Computed values

Formula	Space group	Case	Theory	Remark	Result	measured
MgZnO₂	P3m1	Al incorporated on the Mg sublattice (Al_Mg) (site 2 of 3), 16.7% Al substitution	PBEsol+D3	-	theoretical widest gap near the Fermi level 0.231 eV; theoretical gap between filled and empty levels 0.000 eV	Mg0.5Zn0.5O (alloy): band gap = 4.5 eV (film)
Na₂In₃SnPb₂	Pmmm	-	PET-OMat-S (machine-learned potential)	-	formation energy -0.1 eV/atom	-
SiGe3O8	Immm	-	DFT-PBE	doubtful: it includes the strain energy of another functional's geometry	formation energy -1.7 eV/atom	-
VW₂	-	thin (001)-oriented layer, t_film ≈ 13 Å, surface ∥ parent {110}_cubic, outermost W → Cr	DFT-PBEsol	-	mean distance to the nearest neighbour 2.439 Å; height between the outermost atoms 10.05 Å; distance from a replaced site to the nearest atom of the rest of the film 2.322 Å	-
Hf₂W₂N₅(010) slab	C2/m	film 4.3 angstroms in thickness	rev-vdW-DF2	doubtful: it includes the strain energy of another functional's geometry	surface energy 1.6 J/m2	-
HfSnSi₂O₈	I4̄m2	-	SevenNet-l3i5 (machine-learned potential)	-	volume 11 Å³/atom	-
barium manganese arsenide (BaMn₂As₂)	I4/mmm	(101) facet, film 3.7 angstroms in thickness	AM05	not the ground state	theoretical band gap 0.0 eV	bulk BaMn2As2 (I4/mmm): band gap = 0.86 eV (single crystal, infrared transmission)
Ti₂SiGe	Pmmm	-	DFT-PBEsol	-	lattice constant a 3.615 Å; lattice constant b 3.765 Å; lattice constant c 4.371 Å	-
InGa₃Se₄	P2₁/m	neutral Ga-site vacancy (V_Ga) (site 2 of 3), supercell size: 32 atoms	DFT-PBE	doubtful	net spin moment of the cell 0.357 μB; largest spin moment on one atom 0.079 μB	-
NaLiH₄N₂(010) slab	Fdd2	film 8.4 angstroms in thickness	DFT-PBE	-	theoretical smallest direct gap 2.356 eV	-
ZrOsP	P31m	S incorporated on the P sublattice (S_P) (next to 6 Os and 3 Zr), substitution level 1/9	DFT (LDA)	doubtful: it includes the strain energy of another functional's geometry	substitution energy 0.7 eV	-
CoNiRu	Imm2	-	DFT (LDA)	doubtful: it includes the strain energy of another functional's geometry	formation energy 0.1 eV/atom	-
GeSnSi2O8	Immm	-	PBE0@PBE	-	theoretical band gap 4.8 eV	-
calcium magnesium silicide (CaMgSi)	-	thin (010)-oriented layer, ~9 Å thick, outermost Mg replaced by Li	DFT-PBE	-	work function 3.5 eV	-
Y₂AsBr₃	P4/mmm	-	WC	-	volume 30 Å³/atom	-
hexagonal lanthana	-	neutral La-site vacancy (V_La), +1% biaxial strain in the (0001) plane, 30-atom supercell	DFT-PBE	-	mean outward shift of the defect site's first shell of neighbours 0.366 Å; largest shift of a host atom 0.958 Å	-
Pb4S3Se	Pmmm	I substituting for Se, 1 in 4	DFT (r2SCAN)	-	lattice constant a 4.241 Å; lattice constant b 6.073 Å; lattice constant c 8.667 Å; mean distance from the doped site to its 6 nearest neighbours 3.234 Å; change in volume per atom 1.905 %	-
TiNbO4	I-4m2	(100) surface, 5.9 Å film	DFT-PBE	-	work function 3.5 eV	-
InGa₄AlN₆	P3	-	mBJ	-	hole mass (harmonic mean over directions) 0.594 m_e	-
corundum-type indium(III) oxide	-	-	MACE-MPA-0+D3(BJ) (machine-learned potential)	-	volume 13 Å³/atom	volume = 12.61 Å³/atom (diffraction)
lutetium tantalate (LuTaO₄)	P2/c	(001) facet, film 5.2 angstroms in thickness	DFT-PBE	-	ionization energy 6.7 eV	-
SrCu₂O₃	Cmmm	-	DFT (r2SCAN)	-	density of states within about 0.2 eV of the Fermi level 0.304 states/eV per atom	-
tetragonal bismuth chloride oxide	P4/nmm	two-dimensional structure, number of layers: 2	PBE+D3(BJ)	-	cleavage energy 0.4 J/m2	-
NbPt2Al3	Pmc21	(110) surface, 7.4 Å film	DFT-PBEsol	-	theoretical band gap 0.0 eV	-
bismuth tribromide (BiBr₃)	P3̄1m	two-dimensional structure, number of layers: 2	PBE+D3	-	ionization energy 7.2 eV	-
Hf₂NbN₃(001) slab	Immm	film 9.5 angstroms in thickness	DFT-PBEsol	-	mean distance to the nearest neighbour 2.168 Å; distance between the film's outermost nuclei 7.789 Å; shortest distance between two atoms 2.135 Å	-
GeSiO₄(010) slab	Cmmm	film 9.2 angstroms in thickness	DFT-PBEsol	-	ionization energy 7.6 eV	-
Hf₂Ti₅N₇	P1̄	-	DFT-PBEsol	-	density of states within about 0.4 eV of the Fermi level 0.380 states/eV per atom	-
ZrHfC₂(101̄0) slab	R3̄m	film 3.8 angstroms in thickness	DFT-PBEsol	-	surface energy 3.0 J/m2	-
GeSi₂C₂Sn(112̄0) slab	P3m1	film 7.0 angstroms in thickness	DFT-PBEsol	-	electron affinity 4.3 eV	-
Cu2O	Pn-3m	-	PET-MAD-S 1.6 (machine-learned potential)	-	volume 13 Å³/atom	volume = 12.96 Å³/atom (diffraction)
yttrium hexaboride (YB₆)	Pm3̄m	(111) facet, film 7.1 angstroms in thickness	DFT (r2SCAN)	-	work function 4.7 eV	YB6 (Pm-3m): work function = 2.22 eV (extrapolated to 0 K; increases linearly with temperature, thermionic emission)